We ran HSE06 on Co2VTa3 (space group Fmm2, No. 42) and found that its average volume per atom is 15 Å3/atom.

When C5H12Cl2N4OZn (space group P-1, No. 2) (pressure: 3 GPa) is calculated with HSE06+D3(BJ), the average volume per atom is 9 Å3/atom. When C5H12Cl2N4OZn (P-1) at ambient pressure is measured, the volume is 11.14 Å³/atom (100 K, diffraction).

When C8H6N2O2S4 (space group P-1, No. 2) is calculated with r2SCAN+D3(BJ), the average volume per atom is 12 Å3/atom. Experiment gives it a volume of 12.81 Å³/atom (298 K, diffraction).

When GeSb6S10 (space group R-3m, No. 166) (pressure: 0.5 GPa) is calculated with rev-vdW-DF2, the average volume per atom is 23 Å3/atom.